DFT results

Formula & Space group & Theory & Formation energy from the elements [eV/atom] & experimental value \\
\hline
Be$_{3}$Co & P6$_{3}$/mmc, No. 194 & DFT (r2SCAN) & -0.2 & - \\
B2 CdCa & Pm$\bar{3}$m, No. 221 & DFT (PBE) & -0.4 & - \\
Zn$_{2}$Cs$_{2}$Te$_{5}$ & C2/m, No. 12 & r²SCAN+rVV10 & -0.8 & - \\
NaAgO & I4/mmm & DFT (r2SCAN) & -0.9 & - \\
PN$_{2}$H & R3, No. 146 & r²SCAN+rVV10 & -0.5 & - \\
ZrAg$_{2}$Br$_{6}$ & P$\bar{3}$1c, No. 163 & r²SCAN+rVV10 & -1.1 & - \\
WZnMg$_{2}$N$_{4}$ & Pmn2$_{1}$, No. 31 & DFT (r2SCAN) & -0.9 & - \\
W$_{2}$ScLuN$_{6}$ & Cm, No. 8 & r²SCAN+rVV10 & -1.2 & - \\
TiPbO$_{3}$ & Cmcm, No. 63 & r²SCAN+rVV10 & -2.6 & TiPbO3 (P4mm): formation enthalpy -1194 kJ/mol (298 K, Kubaschewski's thermochemical tables) \\
Cs$_{4}$K$_{2}$O$_{6}$ & Immm, No. 71 & DFT (r2SCAN) & -1.1 & - \\
AuEr & Pm$\bar{3}$m, No. 221 & DFT (r2SCAN) & -1.0 & - \\
ScCdLiF$_{6}$ & P$\bar{3}$1c, No. 163 & DFT (r2SCAN) & -3.4 & - \\